Comparing methods with experiment: static dielectric constant

### BaDy2CuO5 (Pnma)
| source | value | notes |
|---|---|---|
| r2SCAN and PBEsol+U | 18.3 | calculated |
| revPBE+D3 | 20.6 | calculated |
| r2SCAN+D3, with PBEsol+U's ε∞ | 17.7 | calculated |
| LDA | 21.3 | calculated |
| PBEsol | 21.1 | calculated |
| experiment | 14.9 | ceramic, at 10.56 GHz |

### BaTi4O9 (Pmmn)
| source | value | notes |
|---|---|---|
| LDA | 49.6 | calculated |
| PBEsol | 57.1 | calculated |
| r2SCAN | 46.1 | calculated |
| HSEsol | 42.3 | calculated |
| HSE06 | 46.8 | calculated |
| experiment | 38 | polycrystal, microwave measurement at 6-7 GHz |

### BaSm2CuO5 (Pnma)
| source | value | notes |
|---|---|---|
| BLYP | 27.8 | calculated |
| r2SCAN+D3, with HSE06's ε∞ | 18.2 | calculated |
| LDA | 23.2 | calculated |
| PBEsol | 23.2 | calculated |
| PBE | 25.3 | calculated |
| experiment | 19.6 | ceramic, at 11.36 GHz |
| experiment | 16.5 | ceramic, microwave frequency |

### CNGS (Ca3Ga3NbSi2O14)
| source | value | notes |
|---|---|---|
| HSE06 | 26.6 | calculated |
| r2SCAN | 25 | calculated |
| experiment | 17.5 | langasite type, single crystal, along a, 298 K |

### Co4Nb2O9 (P-3c1)
| source | value | notes |
|---|---|---|
| PBE+U | 22.2 | calculated |
| r2SCAN+rVV10, with PBEsol+U's ε∞ | 21.6 | calculated |
| r2SCAN+D4, with PBEsol+U's ε∞ | 20.7 | calculated |
| r2SCAN+U, with HSE06's ε∞ | 18.1 | calculated |
| r2SCAN+U and HSE06 | 18.1 | calculated |
| experiment | 11 | ceramic, microwave frequency |
| experiment | 16.4 | ordered corundum-type, ceramic, at microwave frequencies |

### layered perovskite BaLa4Ti4O15
| source | value | notes |
|---|---|---|
| r2SCAN | 84.7 | calculated |
| experiment | 46 | ceramic, microwave frequency |
| experiment | 44.4 | ceramic, microwave frequency, 98.4% dense |

### rock-salt MgS (Fm-3m)
| source | value | notes |
|---|---|---|
| HSE06 | 15.1 | calculated |
| PBE0 | 15.1 | calculated |
| PBE | 16 | calculated |
| LDA | 14.3 | calculated |
| r2SCAN | 14.46 | calculated |
| experiment | 11 | rock salt |

### Ni2SiO4 olivine
| source | value | notes |
|---|---|---|
| r2SCAN+U and HSE06 | 7.17 | calculated |
| experiment | 7.04 | olivine, ceramic, microwave frequency, 95.7% dense, Hakki-Coleman resonator |